When a (101)-oriented tetragonal PdNi<sub>2</sub>Al<sub>3</sub> surface in P4/mmm, No. 123 (slab thickness = 11.1 Å) is calculated with r2SCAN-L, the work function Φ is 4.41 eV.

We ran MEAM (force field) on tetragonal MnCoNi<sub>2</sub> in I4/mmm, No. 139 and found that its elastic modulus C<sub>44</sub> is 92.44 GPa and its Poisson's ratio (Hill) is 0.322.

We ran PBEsol+SOC on a (110)-oriented orthorhombic CrCoB surface in Fmmm, No. 69 (slab thickness = 3.5 Å) (remark: doubtful: it includes the strain energy of another functional's geometry) and found that its surface energy σ is 3.36 J m-2.

We ran optPBE-vdW on monoclinic HfZr<sub>2</sub>S<sub>2</sub>Te<sub>4</sub> in Cm, No. 8 and found that its theoretical band gap is 0.00 eV.

We ran DFT-LDA on a (11-20)-oriented rhombohedral NiCu<sub>2</sub>Al surface in R3m, No. 160 (slab thickness = 6.5 Å) and found that its theoretical band gap is 0.00 eV.

We ran r2SCAN meta-GGA on a (11-20)-oriented hexagonal NaBeSb surface in P6<sub>3</sub>/mmc, No. 194 (slab thickness = 8.3 Å) and found that its ionization potential is 4.78 eV.

When CoTiO3 (R-3) is measured, the volume is 10.31 Å³/atom (diffraction). We ran r2SCAN meta-GGA on ilmenite cobalt titanate and found that its V/N is 10.2 Å³/atom.

When P<sub>O</sub> (next to 1 Te) in gamma-tellurium dioxide (1-in-16 replacement) is calculated with HSE06 hybrid DFT, the a is 4.547 Å, the b is 5.046 Å, the cell length c is 9.092 Å, the mean dopant–nearest-neighbour distance is 2.446 Å and the relative change in volume per atom is 5.624 %.

When a two-dimensional structure of rhombohedral InGaSTe in R3m, No. 160 (layer number N = 1) is calculated with optB88-vdW, the reciprocal of the direction-averaged inverse hole effective mass is 0.201 mₑ.

We ran DFT (PBEsol) on a neutral Cl vacancy in RbMgIrCl6 in P312 (27-atom cell) and found that its theoretical maximum bandgap in the neighbourhood of the Fermi energy is 0.974 eV and its theoretical E<sub>LUMO</sub> − E<sub>HOMO</sub> is 0.974 eV.

When triclinic Cd<sub>2</sub>SiGePAs<sub>3</sub> in P1, No. 1 is calculated with DFT-LDA, the reciprocal of the direction-averaged inverse hole effective mass is 0.093 mₑ and the formation energy referenced to the C2 phases of Cd<sub>2</sub>Si<sub>2</sub>PAs<sub>3</sub> and Cd<sub>2</sub>Ge<sub>2</sub>PAs<sub>3</sub> is -0.066 meV atom⁻¹.

When Na<sub>Ta</sub> (site 3 of 3) in 4H(a)-tantalum diselenide (1-in-12 replacement) is calculated with r2SCAN+D3(BJ), the substitution energy is 2.01 eV.

We ran HSE06 hybrid DFT on a (101)-oriented tetragonal ordered NbW<sub>0.2</sub>Mo<sub>0.8</sub> surface in P4/mmm, No. 123 (slab thickness = 6.3 Å) (remark: doubtful: it includes the strain energy of another functional's geometry) and found that its surface energy σ is 3.30 J m-2.

When a (11-20) surface slab of W<sub>2</sub>Al (thickness ≈ 13 Å, indexed as {110} in the underlying cubic cell, Ge substituted for the outermost Al) is calculated with HSE06 hybrid DFT, the theoretical band gap is 0.00 eV.

When tetragonal Al<sub>2</sub>Fe<sub>25</sub> in I4/mmm, No. 139 (middle pair) is calculated with HSE06 hybrid DFT (remark: doubtful: it includes the strain energy of another functional's geometry), the pair interaction energy (negative = attractive) is 50.20 eV.

When monoclinic Nb<sub>3</sub>WMo<sub>6</sub> in P2<sub>1</sub>/m, No. 11 is calculated with PET-OMAD-S (machine-learned potential), the formation energy is -0.08 eV atom⁻¹.

When a (11-20)-oriented trigonal TiVN surface in P3m1, No. 156 (slab thickness = 8.7 Å) is calculated with DFT (PBEsol), the near-Fermi-level density of states (DOS, window half-width ≈ 0.2 eV) is 0.677 states/eV per atom, the spin polarization ratio near the Fermi energy is 12.60 % and the maximum spin magnetic moment on a single atom is 0.512 μ_B.

We ran HSE06 hybrid DFT on a (100)-oriented orthorhombic BaCaCdAs<sub>2</sub> surface in Cmc2<sub>1</sub>, No. 36 (slab thickness = 6.6 Å) and found that its mean nearest-neighbour distance is 2.814 Å, its slab thickness d between the centres of the outermost atoms is 5.125 Å and its min. internuclear distance is 2.598 Å.

We ran HSE06 hybrid DFT on I<sub>Te</sub> (site 2 of 2) in trigonal W<sub>2</sub>S<sub>2</sub>SeTe in P3m1, No. 156 (1-in-6 replacement) (remark: doubtful) and found that its theoretical maximum bandgap in the neighbourhood of the Fermi energy is 0.486 eV and its total magnetization of the cell is 1 μ_B.

We ran rMS-RPBEl on a (010)-oriented orthorhombic Sc<sub>6</sub>PtCu<sub>5</sub> surface in Cmmm, No. 65 (slab thickness = 13.6 Å) (remark: doubtful: it includes the strain energy of another functional's geometry) and found that its surface energy σ is 1.34 J m-2.

We ran WC on a (11-20)-oriented rhombohedral RbScS<sub>2</sub> surface in R-3m, No. 166 (slab thickness = 9.5 Å) and found that its ionization potential is 3.86 eV.

We ran HSE06 hybrid DFT on neutral Ir<sub>Ge</sub> (4-fold site) in tetragonal La<sub>2</sub>Ir<sub>4</sub>RhGe<sub>3</sub> in P-4m2, No. 115 (30 atoms per supercell, pure elements as reference) (remark: doubtful: it includes the strain energy of another functional's geometry) and found that its defect formation energy is 1.82 eV.

When a (010)-oriented orthorhombic Ti<sub>2</sub>N<sub>2</sub>O surface in Cmc2<sub>1</sub>, No. 36 (slab thickness = 12.0 Å) is calculated with DFT-LDA, the theoretical minimum direct band gap is 1.997 eV.

When a (110)-oriented orthorhombic Zn<sub>2</sub>ZrGe<sub>2</sub> surface in Cmcm, No. 63 (slab thickness = 11.2 Å) is calculated with DFT (PBEsol), the theoretical band gap is 0.00 eV.